{"compound": "NbO", "space_group": "Pm-3m", "experimental value": "volume 12.44 Å³/atom (diffraction)", "method": "DFT (PBEsol)", "cell volume per atom [Å^3/atom]": 12.3}
{"compound": "ordered MgGe0.5Si0.5", "space_group": "Amm2", "method": "r2SCAN-L", "cell volume per atom [Å^3/atom]": 18.9}
{"compound": "Mg2VO3", "space_group": "Immm", "method": "hybrid DFT (HSE06)", "cell volume per atom [Å^3/atom]": 9.5}
{"compound": "barium indium oxide (Ba2In2O5)", "space_group": "Ima2", "system": "under biaxial strain of -1% in the (001) plane", "experimental value": "unstrained Ba2In2O5 (Ima2): volume 16.97 Å³/atom (diffraction)", "method": "DFT (PBEsol)", "cell volume per atom [Å^3/atom]": 16.6}
{"compound": "beta-HfNBr", "experimental value": "HfNBr (Pmmn): volume 21.12 Å³/atom (diffraction)", "method": "SCAN+rVV10", "cell volume per atom [Å^3/atom]": 18.1}
{"compound": "zinc manganese telluride (ZnMn3Te4)", "space_group": "R3m", "method": "DFT (r2SCAN)", "remark": "not the ground state", "cell volume per atom [Å^3/atom]": 31.4}
{"compound": "Sr-Mg-Zn compound SrMgZn2", "space_group": "Amm2", "method": "optPBE-vdW", "cell volume per atom [Å^3/atom]": 25.6}
{"compound": "Y-Ni-Zn compound YNi2Zn", "space_group": "R-3m", "method": "hybrid DFT (HSE06)", "cell volume per atom [Å^3/atom]": 16.4}
{"compound": "ordered MgS0.25Se0.75", "space_group": "Amm2", "method": "DFT (r2SCAN)", "cell volume per atom [Å^3/atom]": 25.3}
{"compound": "In2AlP2N", "space_group": "P3m1", "method": "DFT (PBEsol)", "cell volume per atom [Å^3/atom]": 20.1}
{"compound": "IrRhPt4Al6", "space_group": "I4/mmm", "method": "HISS", "cell volume per atom [Å^3/atom]": 14.0}
{"compound": "potassium barium arsenide (KBaAs)", "space_group": "P63/mmc", "method": "WC", "cell volume per atom [Å^3/atom]": 32.4}
{"compound": "alpha-Bi2O3", "space_group": "P21/c", "system": "-0.8% biaxial strain in the (001) plane", "experimental value": "unstrained Bi2O3 (P21/c): volume 16.51 Å³/atom (diffraction)", "method": "DFT (r2SCAN)", "cell volume per atom [Å^3/atom]": 16.5}
{"compound": "ω-Ti", "system": "ε_[1-100] = +2.4%, uniaxial", "experimental value": "unstrained Ti (P63/mmc): volume 17.66 Å³/atom (diffraction)", "method": "spline MEAM (force field)", "cell volume per atom [Å^3/atom]": 17.4}
{"compound": "strontium lanthanum silver arsenide (SrLaAg2As2)", "space_group": "P-3m1", "method": "optPBE-vdW", "cell volume per atom [Å^3/atom]": 25.1}
{"compound": "sodium thallium bismuth iodide (Na2TlBiI6)", "space_group": "R3", "method": "DFT (r2SCAN)", "cell volume per atom [Å^3/atom]": 42.3}
{"compound": "normal spinel MgIn2O4", "method": "PET-MAD-S 1.6 (machine-learned potential)", "cell volume per atom [Å^3/atom]": 12.7}
{"compound": "ruthenium hafnium silicide (Ru4HfSi3)", "space_group": "Im-3m", "method": "DFT (r2SCAN)", "cell volume per atom [Å^3/atom]": 13.4}
{"compound": "Ba-Sr-Ca-Mg compound Ba2SrCa7Mg2", "space_group": "I4mm", "method": "MACE-MPA-0 (machine-learned potential)", "cell volume per atom [Å^3/atom]": 42.7}
{"compound": "La-Co-Al compound LaCoAl5", "space_group": "P4/mmm", "method": "r2SCAN-L", "cell volume per atom [Å^3/atom]": 18.3}
{"compound": "MgZnCdSSe2", "space_group": "Cc", "method": "DFT (r2SCAN)", "cell volume per atom [Å^3/atom]": 24.6}
{"compound": "Li-Ag compound LiAg", "space_group": "R-3m", "experimental value": "LiAg (Pm-3m): volume 15.90 Å³/atom (diffraction)", "method": "PET-OMat-S (machine-learned potential)", "cell volume per atom [Å^3/atom]": 16.6}
{"compound": "beryllium cadmium zinc telluride (Be2CdZnTe4)", "space_group": "P3m1", "method": "DFT (r2SCAN)", "cell volume per atom [Å^3/atom]": 27.1}
{"compound": "calcium hafnium lead oxide (Ca3Hf2PbO9)", "space_group": "P-3m1", "method": "r2SCAN+rVV10", "cell volume per atom [Å^3/atom]": 14.0}